First-principles data

As measured, Si (Fd-3m) has a volume of 20.02 Å³/atom (300 K, diffraction).
Task: estimate the r2SCAN+rVV10 result for open-framework Si (Si24).
Answer: volume 22 Å³ per atom

As measured, ZrC (Fm-3m) has a formation enthalpy of -48.5 kcal/mol (298 K).
Q: What does MACE-MPA-0 (machine-learned potential) give for ZrC [R3m]?
A: The formation energy is -0.3 eV per atom.

Q: What does GGA-PBEsol give for Ru2LaNaO6 [Amm2] (biaxial ε∥ = +2%, (001) plane)?
A: The density of states within about 0.2 eV of the Fermi level is 0.624 states/eV per atom, the spin polarisation near the Fermi level is -6.47 % and the largest spin moment on one atom is 0.323 μB.

Task: estimate the GGA-PBE result for spinel Cr2CdS4 [Fd-3m] (without spin polarization).
Answer: energy relative to the ferromagnetic start 1381 meV per Cr atom

Q: What does GGA-PBEsol give for HfMo5N6 [C2/m]?
A: The formation energy is -0.8 eV per atom.

Q: What does r²SCAN give for a 2D form of ordered Sb2Se2.5S0.5 (uniaxial ΔL/L0 = +1.6% along the in-plane direction orthogonal to a shortest lattice vector)?
A: The electron affinity is 4.6 eV.

Q: What does MACE-MPA-0+D3(BJ) (machine-learned potential) give for SnTiS2Se2 [P3m1]?
A: The formation energy is -0.8 eV per atom.

Q: What does MACE-MPA-0 (machine-learned potential) give for Cs2TeCl6 [Fm-3m]?
A: The shear modulus (Hill average) is 5.37 GPa, the Young's modulus (Hill average) is 13.23 GPa, the elastic constant C11 is 16.13 GPa, the elastic constant C12 is 4.30 GPa, the elastic constant C44 is 5.03 GPa and the Poisson's ratio (Hill average) is 0.233.